[LDA] NbPS (space group Immm, orthorhombic), (001) surface, 11.9 Å thin film: density of states within about 0.2 eV of the Fermi level = 0.325 states/eV per atom
[GLLB-SC] ZnP2 (space group P41212): calculated band gap = 2.39 eV [measured: band gap 2.1 eV (single crystal, indirect gap)]
[PBEsol] B3 aluminum phosphide, (110) surface, 3.9 Å thin film: ionization potential = 6.05 eV
[PET-MAD-S 1.6 (machine-learned potential)] NaLi2Sc3N3Cl3 (space group Cm, monoclinic): transverse speed of sound in a polycrystal = 3.796 km/s, elastic Debye temperature = 510.5 K
[PBEsol] TaVTe4Se4 (space group P2, monoclinic) (remark: doubtful: it includes the strain energy of another functional's geometry): energy of mixing from TaVTe8 and TaVSe8 in the P422 structure = -6.870 meV/atom
[PBE+D4] CuGaAl (space group F-43m, cubic) (remark: doubtful: it includes the strain energy of another functional's geometry): energy of formation = -0.12 eV per atom
[PBEsol] GeSb2Se4, Bi substituting for Se (next to 3 Ge) in a sheet, 1 in 16: substitution energy = 1.18 eV
[MACE-MPA-0 (machine-learned potential)] Fe2Ni (space group P-3m1), (0001) surface, 7.4 Å film: surface energy = 2.54 J/m²
[rev-vdW-DF2] ordered W0.75Mo0.25Te2 (space group P-6m2, hexagonal), neutral Vac_Te defect (site 3 of 4), periodic cell with 36 atoms: calculated widest gap near the Fermi level = 0.455 eV, calculated gap between filled and empty levels = 0.455 eV
[vdW-DF-cx] SrCu2Sb2 (space group P4/nmm, tetragonal): density of states within about 0.4 eV of the Fermi level = 0.285 states/eV per atom
[HSE06@PBE] K2MgCl4 (space group I4/mmm): calculated band gap = 6.34 eV
[LDA] LiBiI4 (space group Imma, orthorhombic): mean electron mass = 0.35 electron masses